First-principles data

According to DFT-PBEsol, V₂GeO (Cmmm, orthorhombic) (at 4 GPa) has a density of states within about 0.2 eV of the Fermi energy of 0.674 states/eV per atom.
At the DFT-r2SCAN level, YVO₃ (P6₃/mmc, hexagonal) (remark: doubtful: it includes the strain energy of another functional's geometry) shows an E_form of -3.2 eV atom⁻¹.
At the DFT-PBEsol level, Hf₂Ti₂CrC₅ (R3̄m, rhombohedral) (+1% biaxial strain in the (0001) plane) shows a volume of 11 A^3/atom.
In the lab, unstrained GaAs (F-43m) shows a band gap of 1.4 eV (300 K). According to PW91, ZB gallium arsenide (+2% biaxial strain in the (110) plane) (remark: doubtful: the gap is so narrow that the bands may be crossed or inverted) has a calculated minimum direct band gap of 0.067 eV.
At the DFT-PBEsol level, FeCoB (Fmmm, orthorhombic) (+4.5% shear strain between [010] and [100]) shows a magnetic moment per atom of 0.9 μB per atom.
According to RPBE, ordered CdS₀.₂₅Se₀.₇₅ (Cm, monoclinic) (+3% uniaxial strain along [010], other dimensions held) has a hole effective mass (harmonic mean over directions) of 0.257 mₑ, an E(ε) − E(0) of 5.568 meV/atom and a uniaxial stress (tension positive) of 1.970 GPa.
According to DFT-r2SCAN, rock-salt scandium nitride (+2% uniaxial strain along [001]) has an E(ε) − E(0) of 4.846 meV/atom and a uniaxial stress (tension positive) of 6.567 GPa.
According to LAK, In₅AlP₆ (P4̄m2, tetragonal) (+2.4% uniaxial strain along [001]) has a calculated Eg of 1.6 eV.
At the DFT (LDA) level, a 2D slab of bismuth telluride shows an E_vac − E_CBM of 4.7 eV.
At the PBE+U level, KScTi₂O₆ (Pmm2, orthorhombic) shows an electron band mass of 1.54 mₑ.
At the MACE-MPA-0 (machine-learned potential) level, YIn₃N₄ (Cmmm, orthorhombic) shows a lowest zone-center optical phonon frequency (negative if imaginary) of 92.69 cm⁻¹.
At the PET-OMAD-S (machine-learned potential) level, NbGeO4 (I-4m2) shows a single-crystal elastic constant C44 of 34.26 GPa, a Poisson's ratio νH in the Hill approximation of 0.346, a speed of sound (longitudinal, polycrystalline) of 6.286 km s⁻¹, a vt (polycrystal) of 3.052 km s⁻¹ and a Debye temperature ΘD from the average sound velocity of 443.1 K.
According to DFT-PBEsol, Mg₂MoAs₂F (P6̄m2, hexagonal) has a volume of 18 A^3/atom.
According to MACE-MPA-0 (machine-learned potential), RuCoNi₂Ge₄ (Pm, monoclinic) (+3% biaxial strain in the (001) plane, other dimensions held) has an E(ε) − E(0) of 22.34 meV/atom and a half-trace of the in-plane stress tensor (compression negative) of 7.808 GPa.
At the DFT-PBE level, Co₂NiSi₆ (P3̄m1, trigonal) (+2.4% uniaxial strain along [0001]) shows an a-axis length of 3.781 Å, a unit cell dimension c of 9.594 Å, a mass per unit volume of 4.825 g/cc, a mean nearest-neighbour distance of 2.326 Å, a shortest center-to-vertex distance in the Si coordination polyhedron of 2.313 Å and a distance from silicon to the furthest atom in its first coordination sphere of 2.715 Å.
According to optB88-vdW, a 2D slab of antimony selenide has an ionization potential (IP) of 5.9 eV.
At the PW91 level, WC-type tantalum carbide (at 3 GPa) shows a density of states within about 0.2 eV of the Fermi energy of 0.795 states/eV per atom and an average Fermi velocity of 3.788 10⁵ m/s.
According to DFT-r2SCAN, Zn₂Cr₂Nb₂O₉ (P1, triclinic) has a magnetic moment per atom of 0.5 μB per atom.
According to optB88-vdW, Hf₂ZrSe₄Te₂ (P3m1, trigonal) (remark: doubtful: it includes the strain energy of another functional's geometry) has an E_form of -1.2 eV atom⁻¹.
At the MS2 level, ScYAlN₃ (P3m1, trigonal) shows a hole effective mass (harmonic mean over directions) of 0.440 mₑ.
At the MACE-MPA-0 (machine-learned potential) level, In₂NAs (P4̄m2, tetragonal) shows a lowest zone-center optical phonon frequency (negative if imaginary) of 68.35 cm⁻¹.
According to PET-OMAD-S (machine-learned potential), TlInN₂ (Cm, monoclinic) has a Voigt–Reuss–Hill shear modulus of 42.76 GPa, an E_VRH of 114.2 GPa, a Poisson's ratio νH in the Hill approximation of 0.335, a speed of sound (longitudinal, polycrystalline) of 4.431 km s⁻¹, a vt (polycrystal) of 2.208 km s⁻¹ and a Debye temperature ΘD from the average sound velocity of 290.1 K.
According to DFT-PBE, TiFe2Rh2Pt3 (Ibam) has a magnetic moment per atom of 0.9 μB per atom.
According to DFT-PBEsol, ZnMnSeTe (Pm, monoclinic) has an E_form of -0.2 eV atom⁻¹.
According to WC, InN (P-6m2) (remark: doubtful: it includes the strain energy of another functional's geometry) has an energy difference ΔE with respect to the wurtzite phase of 540.3 meV/atom.
At the rev-vdW-DF2 level, ScBN₂ (Cm, monoclinic) (at 12 GPa) (remark: doubtful: the gap is so narrow that the bands may be inverted) shows a hole effective mass (harmonic mean over directions) of 0.849 mₑ.
According to DFT-PBE, CoCuGeSi (Pm, monoclinic) (+1.6% uniaxial strain along [010]) has a volume of 14 A^3/atom.
According to DFT-PBEsol, Pd₂NiPtGe₄ (Pm, monoclinic) has a shortest center-to-vertex distance in the Pt coordination polyhedron of 2.524 Å and a distance from platinum to the furthest atom in its first coordination sphere of 2.937 Å.
At the DFT-r2SCAN level, NbSiAs (P4/nmm, tetragonal) shows a K0 of 160 GPa.
Experimentally, HfO2 (P21/c) has a volume of 11.53 Å³/atom (diffraction). According to SevenNet-0 (machine-learned potential), hafnium oxide (I4/m, tetragonal) (remark: doubtful) has a volume of 15 A^3/atom.
According to DFT-PBEsol, TaSiC2 (P3m1) (+1.5% biaxial strain in the (0001) plane) has a density of states within about 0.2 eV of the Fermi energy of 0.199 states/eV per atom.
At the rigid-ion Morse (force field) level, SrMgO₂ (Pnma, orthorhombic) shows a Voigt–Reuss–Hill shear modulus of 36.91 GPa, an E_VRH of 94.61 GPa, a Γ-point frequency of the computational cell's topmost phonon branch of 695.4 cm⁻¹, a Poisson's ratio νH in the Hill approximation of 0.282, a speed of sound (longitudinal, polycrystalline) of 5.346 km s⁻¹ and a vt (polycrystal) of 2.947 km s⁻¹.